C2H4O2SeS (Pc): calculated and measured properties

### Volume
| source | value | notes |
|---|---|---|
| MACE-MPA-0+D3(BJ) (machine-learned potential) | 13.16 Å³/atom | calculated |
| PET-OMat-S+D3(BJ) (machine-learned potential) | 11.53 Å³/atom | calculated |
| rVV10 | 11.56 Å³/atom | calculated |
| HSE06+D3(BJ) | 11.52 Å³/atom | calculated |
| r2SCAN+D3(BJ) | 11.46 Å³/atom | calculated |
| HSE06+D3 | 11.94 Å³/atom | calculated |
| r2SCAN+D4 | 11.57 Å³/atom | calculated |
| r2SCAN+rVV10+SOC | 11.36 Å³/atom | calculated |
| r2SCAN+rVV10 | 11.36 Å³/atom | calculated |
| SevenNet-0+D3(BJ) (machine-learned potential) | 12 Å³/atom | calculated |
| experiment | 11.87 Å³/atom | 173 K, diffraction |